PBEsol+D3 run on ordered CuIn0.5Al0.5Se2 (space group I-4) finished: cell volume per atom = 22.1 Å³/atom
MACE-MPA-0 (machine-learned potential) run on Cd4Zn2SeS3Te2 (space group C2), (001) in-plane biaxial strain of -1.5% (remark: without LO-TO splitting) finished: top zone-centre optical mode = 263 cm⁻¹
r2SCAN+D4 run on ordered Zn0.75Cd0.25S (space group P-43m) finished: ε(0) = 8.7
r2SCAN+rVV10 run on Ti2HgI2Br2 (space group C2/m) (remark: doubtful: it includes the strain energy of another functional's geometry) finished: formation energy from the elements = -1.06 eV per atom
PET-MAD-S 1.6 (machine-learned potential) run on HfTa2C2 (space group Immm) finished: cell volume per atom = 13.6 Å³/atom
MACE-MPA-0 (machine-learned potential) run on TiCu2Ni2 (space group I4/mmm) (remark: without LO-TO splitting) finished: top zone-centre optical mode = 237 cm⁻¹
HSE run on Na2RuClBr5 (space group I4mm) finished: net spin moment = 0.22 μB/atom
GGA-PBEsol run on CaHgNi4 (space group F-43m) finished: net spin moment = 0.04 μB/atom
SevenNet-l3i5 (machine-learned potential) run on Ag3Sc2Au2Zn (space group P-4m2) finished: elastic stiffness coefficient c44 = 36.28 GPa, Poisson's ratio from the Hill-averaged bulk and shear moduli = 0.401, polycrystalline P-wave velocity = 3.602 km/s, vt (polycrystal) = 1.467 km/s, Debye characteristic temperature from elastic data = 188.3 K
M06 run on ordered Ga0.4Al0.6N (space group R3m) finished: theoretical energy band gap = 5.00 eV; vs expt.: Ga0.4Al0.6N (alloy, P63mc): band gap 5.0 eV (film, 10 K, band-edge photoluminescence peak)
HSE run on PbGe5Si2 (space group Pmm2) finished: lowest zone-center optical phonon frequency (negative if imaginary) = 53.22 cm⁻¹
PET-OMat-S (machine-learned potential) run on CrCdInF6 (space group P312) finished: arithmetic mean of the Voigt and Reuss shear moduli = 10.27 GPa, VRH Young's modulus = 27.63 GPa, elastic stiffness coefficient c11 = 65.16 GPa, elastic stiffness coefficient c12 = 41.72 GPa, elastic stiffness coefficient c13 = 18.96 GPa, elastic stiffness coefficient c33 = 25.38 GPa